Calculated properties

Calculations on 4H-silicon carbide with rev-vdW-DF2 (remark: doubtful: it includes the strain energy of another functional's geometry) yield a heat of formation of -0.29 eV atom⁻¹. As measured, it has a formation enthalpy of -66.6 kJ/mol (4H).

With r2SCAN+rVV10, we obtain for the (110) surface plane of niobium iron antimonide half-Heusler (12.6 Å thick) (remark: doubtful) a computed E_g of 0.00 eV. As measured, bulk NbFeSb (F-43m) has a band gap of 0.41 eV (room-temperature FTIR reflectance).

With DFT (PBEsol), we obtain for Mg2CaSrO8 (P-1) a directionally averaged hole effective mass (harmonic mean) of 1.354 m_0, a G_Hill of 37.80 GPa, an aggregate Young's modulus Y (VRH) of 101.7 GPa, a maximum phonon frequency at Γ (simulation cell) of 911.7 1/cm, a mixing enthalpy with respect to P21/c CaMgO4 and P21/c SrMgO4 of 3.119 meV per atom and a polycrystalline Poisson's ratio ν (Hill average) of 0.345.

With DFT-LDA, we obtain for the (11-20) surface plane of ZrTi2CN2 (P3m1) (7.7 Å thick) a density of electronic states g(E) within roughly 0.2 eV on either side of the Fermi level of 0.373 states/eV per atom.

With DFT (PBEsol), we obtain for the (10-11) surface plane of hexagonal close-packed cadmium (14.3 Å thick) (remark: doubtful: it includes the strain energy of another functional's geometry) a surface energy per unit area of 0.54 J m⁻². Experiment gives Cd (phase not stated) a mean surface energy of 0.67 J/m² (573 K).

With DFT (PBE), we obtain for O3-TiNaO2 a density of electronic states g(E) within roughly 0.4 eV on either side of the Fermi level of 0.494 states/eV per atom.

With DFT (PBEsol), we obtain for the (100) surface of Hf2Al3 (Fdd2) (7.1 Å film) a surface energy per unit area of 1.95 J m⁻².

With PBE+D3(BJ), we obtain for a sheet of ZrMoS4 (Pmmn) (2 layers) an E_vac − E_F of 6.17 eV.

Calculations on ordered GaP0.4As0.6 (Cm) with MACE-MPA-0 (machine-learned potential) yield a heat of formation of -0.38 eV atom⁻¹.

With MS2, we obtain for a neutral N interstitial in SrCu2As2 (I4/mmm) (25-atom cell) a density of electronic states g(E) within roughly 0.4 eV on either side of the Fermi level of 0.331 states/eV per atom.

With MS2, we obtain for Zr substituting for Hf in C14 HfAl2 (P63/mmc) (1 in 12) a density of electronic states g(E) within roughly 0.4 eV on either side of the Fermi level of 0.344 states/eV per atom.

With AM05, we obtain for neutral copper on the mercury site (Cu(Hg)) in stannite HgCu2SiTe4 (I-42m) (relative to the pure elements, supercell of 32 atoms) (remark: doubtful: it includes the strain energy of another functional's geometry) an E_f of 0.89 eV.